According to r²SCAN, Hf3Zr4TaC4N4 [No. 166] has a formation enthalpy of -1.5 eV per atom.
According to r²SCAN+U, Mn2AuInTe2O12 [P-1] has a maximum on-site magnetic moment of 2.59 μ_B, a spontaneous magnetization of 0.00 T and a min(E_non-FM) − EFM of -1 meV per magnetic atom.
At the r²SCAN level, zinc tin phosphide [No. 5] shows a computed Eg of 0.8 eV. When ZnSnP2 (I-42d) is measured, the band gap is 1.45 eV (298 K).
At the r²SCAN level, Co14Al(111) surface [No. 136] shows a surface energy per unit area of 2.4 J/m2.
At the r²SCAN level, calcium metatantalate [No. 60] (remark: without LO-TO splitting) shows a highest optical phonon frequency at Γ of 905 cm^-1.
According to r²SCAN, Lu17Al15O48 [No. 148] has a bulk modulus of 175 GPa.
According to HSE06, Sr2Ce2O5 [Cmcm] has a computed Eg of 2.1 eV.
At the r²SCAN level, MnIrGa2 [No. 139] shows a maximum on-site magnetic moment of 3.65 μ_B, a spontaneous magnetization of 0.00 T, a magnitude of the spin polarization at the Fermi level of 0.00 % and a min(E_non-FM) − EFM of -207 meV per magnetic atom.
According to r²SCAN, Li2Zr4O3 [No. 166] has a weighted surface energy of the Wulff shape of 0.91 J/m2, a percentage area of the main crystallographic form in the equilibrium habit of 59 %, a flatness of the Wulff construction of 2.87, a Wulff shape elongation of 1, a sphericity of the Wulff shape of 0.76 and an E_form (5 nm NP) of -1.790 eV per atom.
According to r²SCAN, Sc2NiGe6(100) surface [No. 65] (spin polarisation off) has a surface energy per unit area of 1.1 J/m2.
According to r²SCAN, LiY2SbO6 [No. 14] has a modulus of rigidity (G) of 60 GPa and an E of 153 GPa.
At the r²SCAN+rVV10 level, La3Bi5O8I8 [No. 99] shows a computed Eg of 2.0 eV.
At the r²SCAN+rVV10 level, Mg9Zn2As4Te5 [R-3m] shows a density of 4.67 g/cm³.
According to HSE06, beta-InSe [P63/mmc] has a computed Eg of 1.1 eV. When InSe (P63/mmc) is measured, the band gap is 1.34 eV (as the energy of the lowest free exciton, at 17 K, by optical absorption, on a single crystal).
According to r²SCAN, La4Si2O8NF [No. 4] has a modulus of rigidity (G) of 43 GPa and an E of 111 GPa.
At the HSE06 level, Ca6RuO8 [No. 225] shows a computed lowest direct bandgap of 2.15 eV.